Compound & Space group & System & Functional & Result & experiment \\
\hline
BaSrO$_2$ & R$\bar{3}$m, rhombohedral & - & r2SCAN & volume per atom 19.1 Å3/atom & - \\
Rh2S3 & Pbcn & no spin & r2SCAN & ΔE$_f$ -0.63 eV atom⁻¹ & Rh2S3 (Pbcn): formation enthalpy -260 kJ/mol (298 K, thermochemical tables) \\
(0001) GaS surface & R$\bar{3}$m, rhombohedral & - & r2SCAN+rVV10 & ionisation energy 6.13 eV & GaS (P63/mmc): ionisation energy 6.5 eV \\
O'3-NaNiO$_2$ & - & temperature: 300, grain: 20 & r2SCAN+U & 4-phonon to total scattering rate ratio τ$_{4ph}$⁻¹/τ$_{tot}$⁻¹ for heat-carrying modes (phonon BTE, r2SCAN+U, 300 K) 8.2 %; MFP above which phonons contribute half of κ$_L$ at 300 K from the Boltzmann transport equation with r²SCAN+U 18.6 nm & - \\
BeSiP$_2$ & I$\bar{4}$2d, tetragonal & - & PBEsol, with HSE06's band energies & percentage of n-type resistivity due to acoustic-phonon scattering, rounded to the nearest 5% 35 %; electron momentum relaxation time 110 fs; electron mobility μ$_e$ along the most favorable axis, from full electron–phonon matrix elements 560 cm2/V·s; n-type Seebeck coefficient magnitude predicted by that model for 10¹⁸ carriers/cm³ 440 μV K⁻¹; conduction-band density-of-states mass from the HSE06 band structure 0.87 m_0; acoustic-phonon share of the inverse hole mobility 1/μ$_h$ (nearest 5%) 30 % & - \\
BaAl$_2$Te$_4$ & P4/nbm, tetragonal & - & r2SCAN+rVV10 & incompressibility 26 GPa & - \\
BaBPO5 & P3221 & (10-10) surface & r2SCAN & surface energy per unit area 0.54 J m⁻² & - \\
TiMoTc2 & Fm-3m & - & r2SCAN & ρ(300 K) for 8 nm × 8 nm wire (r2SCAN, SOC-corrected where applicable) 33.8 μΩ·cm; τ$_{Drude}$(300 K) 24.77 fs; Ziman resistivity ρ$_e$-ph at T = 77 K (r²SCAN plus SOC correction, if any) 1.06 μΩ·cm; intraband plasma energy at the r2SCAN level 4.28 eV; (1/ρ)(dρ/dT) of the phonon-limited resistivity at 300 K in r2SCAN with any SOC correction 0.389 % per K; ρ$_{max}$/ρ$_{min}$ over directions (r2SCAN, SOC-corrected where applicable) 1.00 & - \\